DFT results

hexagonal LiAl<sub>3</sub>B<sub>8</sub> [P6/mmm, hexagonal], spin-orbit: if heavy
functional: linear response in r2SCAN
electron-phonon coupling λ: 0.40

orthorhombic Zr<sub>2</sub>Nb<sub>4</sub>In [Cmmm, orthorhombic]
functional: linear response in r2SCAN
electron-phonon coupling λ: 1.65

monoclinic Zr<sub>6</sub>NbN<sub>8</sub> [Cm, monoclinic]
functional: linear response in r2SCAN
electron-phonon coupling λ: 0.57

antifluorite diberyllium boride [Fm-3m, cubic], spin-orbit: if heavy
functional: linear response in r2SCAN
electron-phonon coupling λ: 0.59

hexagonal LiMgB<sub>4</sub> [P6/mmm, hexagonal], spin-orbit: if heavy
functional: linear response in r2SCAN
electron-phonon coupling λ: 0.73

tetragonal LaPdSi<sub>3</sub> [I4mm, tetragonal]
functional: linear response in PBEsol
electron-phonon coupling λ: 0.39
expt.: electron–phonon coupling constant 0.51 (polycrystal, by McMillan's formula, from Tc and Debye temperature)

hexagonal Ti<sub>3</sub>Ru<sub>3</sub>P<sub>2</sub>S [P-6, hexagonal], spin-orbit: if heavy
functional: linear response in r2SCAN
electron-phonon coupling λ: 0.67

hexagonal KMgB<sub>4</sub> [P6/mmm, hexagonal], spin-orbit: if heavy
functional: linear response in r2SCAN
electron-phonon coupling λ: 0.80